Computed values

HSE06+D3 run on carbon dioxide (CO2) (Pnma, orthorhombic), at 1 GPa finished: mean atomic volume = 13.8 Å3/atom [lab value: CO2 (Pa-3) at ambient pressure: volume 14.82 Å³/atom (150 K, diffraction)]
MACE-MPA-0 (machine-learned potential) run on Hf5Zn3 (P4/mmm, tetragonal) finished: mean atomic volume = 19.3 Å3/atom